With rVV10, we obtain for fcc Ar (space group Fm-3m) a calculated energy gap of 8.36 eV. Experiment gives Ar (Fm-3m) a band gap of 14.15 eV.
With PBEsol, we obtain for InKSe2 (space group I-42d) a calculated energy gap of 1.33 eV. In experiments on InKSe2 (C2/c), the optical gap is 2.71 eV (at an unstated temperature, from a Tauc plot of absorption, on a film).
Calculations on Sn2CdLu (space group P4/nmm) with PBEsol yield a calculated energy gap of 0.00 eV.
With HSE06, we obtain for Zn4Au4ScYSr2 (space group C2/m) a calculated energy gap of 0.00 eV.
With MN15-L, we obtain for Ba2RhPdSn4 (space group Amm2) (+3% biaxial strain in the (100) plane) a calculated energy gap of 0.00 eV.
With AM05, we obtain for Ni2Mo2Si3Ge (space group P4mm) a calculated energy gap of 0.00 eV.
With GW (G₀W₀@HSE06), we obtain for Cu4La4O4SSe3 (space group P4mm) (+1.6% uniaxial strain along [110], other dimensions held) a calculated energy gap of 2.74 eV.
With r2SCAN, we obtain for an isolated sheet of BiCrS4 a calculated energy gap of 0.00 eV.
Calculations on Pd2As (space group Cmc21) (-1.2% biaxial strain in the (001) plane) with AM05 yield a calculated energy gap of 0.00 eV. Measurements on unstrained Pd2As (Fe2P type (C22), P-62m) find a band gap of 0 eV (a metal, no gap).
With PBEsol+D3(BJ), we obtain for ordered Cd0.2Hg0.8Se (space group I-4) (-1.5% biaxial strain in the (001) plane) a calculated energy gap of 0.00 eV.
With HSE06+D3(BJ), we obtain for C3H6Cl6Si3 (space group P-1) (at 2 GPa) a calculated energy gap of 6.46 eV.
Calculations on Sn2MgSe3 (space group Immm) with M06-HF yield a calculated energy gap of 4.12 eV.
Calculations on Sn4Ge2Se3Te3 (space group P2/m) (+1% biaxial strain in the (001) plane) with PBEsol yield a calculated energy gap of 0.00 eV.
Calculations on Pb3P2Se6 (space group P-3) (-2% uniaxial strain along [1-100]) with MS1 yield a calculated energy gap of 0.98 eV.
With PBEsol+DMFT, we obtain for Al5AgNi2Co2 (space group P2/m) a calculated energy gap of 0.00 eV.
With PBEsol, we obtain for Mg4PtCu3 (space group P4/mmm) a calculated energy gap of 0.00 eV.